r2SCAN gives C4 Nb1 Zr3 [R3̄m] (-2% isotropic strain within the (0001) plane) a unit-cell edge length a of 3.221 Å, a cell length c of 32.62 Å, a density of 7.050 g/cc, a mean nearest-neighbour distance of 2.288 Å, a shortest center-to-vertex distance in the C coordination polyhedron of 2.251 Å and a maximum first-shell bond length around carbon of 2.335 Å.

GFN1-xTB (tight binding) predicts that C2 Si3 [Cm] (-1.6% axial strain in the [010] direction) has a volume of 13 Å3/atom.

PBEsol gives Cu3 O4 Ti1 [P2/m] (P = 3 GPa) a volume of 11 Å3/atom.

r2SCAN gives Ga4 In1 P5 [I4̄] (constrained to the InGa₄As₅ lattice) an electron band mass of 0.07 m_e.

PBEsol predicts that β-germanium nitride [P6₃/m] (P63/m symmetry prior to optimization) has a unit-cell edge length a of 8.051 Å, a cell length c of 3.082 Å, a density of 5.259 g/cc, a mean nearest-neighbour distance of 1.836 Å and a minimum pair distance r_min around Ge sites of 1.834 Å. In the lab, it shows a = 8.028, c = 3.077 Å (β). In the lab, Ge3N4 (phase not stated) shows a density of 5.2 g/cm³.

LDA gives Cd1 S2 Zn1 [P4̄m2] (+2% axial strain in the [110] direction) an electron band mass of 0.14 m_e.

PBEsol gives N1 Pt3 [P6₃22] (constrained to the Ni₃N lattice) an average DOS within approximately ±0.2 eV of the Fermi level of 0.300 states/eV per atom.

r2SCAN gives a 2D sheet of cadmium bromide (CdBr₂) (remark: without LO-TO splitting) a highest-frequency Γ mode without LO–TO splitting of 181 cm⁻¹.

LDA predicts that a 2D sheet of As1 Br1 Zr1 (uniaxially strained in-plane by +2.4%, normal to a shortest lattice vector, remaining dimensions unchanged) has a calculated direct gap Eg,dir of 1.661 eV.

PET-MAD-S 1.6 (machine-learned potential) gives Mg3BiH3 [Pm-3m] a formation enthalpy of 0.3 eV/atom.

LDA gives Br1 Cu1 I1 [P4̄m2] an incompressibility of 30 GPa.

PBEsol gives Ba3SrSn4O12 [Pmm2] (-1.2% uniaxial strain along [100]) a unit-cell edge length a of 5.733 Å, a lattice parameter b of 8.209 Å, a cell length c of 5.847 Å, a density of 7.038 g/cc, a mean nearest-neighbour distance of 2.184 Å and a shortest center-to-vertex distance in the Sr coordination polyhedron of 2.606 Å.

TPSS gives ferroelectric LiNbO3 [R3c] (started as Cc) a calculated band gap of 3.7 eV. When it is measured, the band gap is 3.97 eV (optical absorption edge).

PBEsol gives α-magnesium (+1.5% isotropic strain within the (101̄0) plane) a volume of 23 Å3/atom. In experiments on unstrained Mg (P63/mmc), the volume is 23.79 Å³/atom (diffraction).

PBE+U predicts that Ba1 Co4 O7 Tm1 [Cc] has a formation enthalpy of -2.1 eV/atom.

r2SCAN predicts that tin carbide (SnC) [P3m1] has a volume of 16 Å3/atom.

SevenNet-l3i5 (machine-learned potential) predicts that KLiTa2O6 [R32] (remark: without LO-TO splitting) has a highest-frequency Γ mode without LO–TO splitting of 900 cm⁻¹.

CHGNet 0.3.0 (machine-learned potential) predicts that Al2 Ga1 In5 N8 [Cm] (-3.6% isotropic strain within the (001) plane) has a volume of 13 Å3/atom.

PBEsol gives calcium magnesium silicide (CaMgSi) [P4/nmm] a formation enthalpy of -0.4 eV/atom.

r2SCAN gives Hf1 O8 Si1 Zr2 [Cm] a formation enthalpy of -3.5 eV/atom.

PBE+U gives Fe3 In1 O6 [C2/m] a formation enthalpy of -1.7 eV/atom.

PET-OMat-S (machine-learned potential) gives cobalt disilicide (CoSi₂) [I4/mmm] an incompressibility of 167 GPa. Experimentally, CoSi2 (Fm-3m) has a bulk modulus of 158 GPa (298 K, 660 Å film on Si(100), from fitted C11 and C12, Brillouin scattering).

HSE06@PBE gives Al5 In1 N6 [P31m] a calculated band gap of 4.2 eV.

EAM (force field) predicts that Ag1 Co9 [Amm2] has a Voigt–Reuss–Hill shear modulus of 55.83 GPa, a modulus of elasticity (Hill average) of 151.3 GPa, a ν_VRH of 0.355, a vL (polycrystal) of 5.267 km/s, a transverse sound velocity vt of the polycrystalline aggregate of 2.494 km/s and a θD^el of 366.9 K.